Formula & Symmetry & System & Functional & Remark & Result & experiment \\
\hline
Ni$_2$Co$_2$Fe$_3$Mn & Fmmm & - & LDA & doubtful: it includes the strain energy of another functional's geometry & formation energy 0.18 eV per atom & - \\
NbFe$_3$Li$_2$O$_8$ & R$\bar{3}$m & - & MACE-MPA-0 (machine-learned potential) & not the ground state & volume 11.6 Å³ per atom & - \\
InGaAl2O6 & R3 & -2% uniaxial strain along [0001] & HSE06@PBE & - & theoretical smallest direct gap 5.197 eV & - \\
MnV$_3$ & Cmmm & - & GGA-PBE & - & density of states within about 0.2 eV of the Fermi level 0.975 states/eV per atom & - \\
PSe & P$\bar{3}$m1 & - & PET-OMat-S+D3(BJ) (machine-learned potential) & - & volume 19.5 Å³ per atom & - \\
ilmenite TiMgO$_3$ & - & +1% biaxial strain in the (0001) plane & GGA-PBE & - & energy relative to the unstrained cell 2.337 meV/atom; mean in-plane stress, positive in tension 3.828 GPa & - \\
Hg$_2$Pt & P4/mmm & +3% uniaxial strain along [110] & PET-MAD-S 1.6 (machine-learned potential) & without LO-TO splitting & highest zone-center phonon frequency 163 cm⁻¹ & - \\
PbSi7 & Pm & - & GGA-PBEsol & - & volume 21.9 Å³ per atom & - \\
Ga$_5$BAs$_6$ & P3m1 & +3% biaxial strain in the (10-10) plane & GGA-PBEsol & - & volume 22.4 Å³ per atom & - \\
FeSi-type CrSi & - & +2% biaxial strain in the (001) plane & PET-OMAD-S (machine-learned potential) & - & volume 12.0 Å³ per atom & unstrained CrSi (P213): volume = 12.33 Å³/atom (diffraction) \\
VNaS$_2$ & C2/m & +4.5% biaxial strain in the (001) plane & GGA-PBE & - & net magnetic moment 0.00 μB per atom & - \\
Co$_3$IrSi$_4$ & R3 & +2% uniaxial strain along [0001] & SevenNet-0 (machine-learned potential) & - & volume 11.7 Å³ per atom & - \\